According to vdW-DF2, Ba₂Ga [I4/mmm] has a V/N of 46 Å^3/atom.
According to DFT-PBEsol, SnGeC [F222] has a V/N of 19 Å^3/atom.
According to vdW-DF-C09, NbIrTiAl [F-43m] (remark: not the ground state) has a V/N of 16 Å^3/atom.
According to MACE-MPA-0 (machine-learned potential), Rb4SeTe [R-3m] has a V/N of 49 Å^3/atom.
According to DFT-r2SCAN, Sc4Au3 [R-3m] has a V/N of 21 Å^3/atom.
At the r²SCAN+D3(BJ) level, SrZrSi₂O₇ [C2] (+2% biaxial strain in the (001) plane) shows a V/N of 13 Å^3/atom. When unstrained SrZrSi2O7 (P21/c) is measured, the volume is 13.28 Å³/atom (295 K, diffraction).
According to DFT-r2SCAN, ordered chalcopyrite ZnSnP₂ has a V/N of 23 Å^3/atom.
According to DFT-PBEsol, Cd3HgSb4As4 [R3m] has a V/N of 24 Å^3/atom.
According to PET-OMAD-S (machine-learned potential), CSi₉ [I-4] has a V/N of 18 Å^3/atom.
At the PET-MAD-S 1.6 (machine-learned potential) level, Zr6WPt [I4/mmm] (-1.6% uniaxial strain along [110]) shows a V/N of 21 Å^3/atom.
According to PET-OMat-S+D3(BJ) (machine-learned potential), HP-Bi₂O₃ has a V/N of 16 Å^3/atom. When Bi2O3 (P-421c) is measured, the volume is 16.91 Å³/atom (diffraction).
At the DFT-r2SCAN level, LaAuO₂ [R-3m] (at 8 GPa) shows a V/N of 18 Å^3/atom.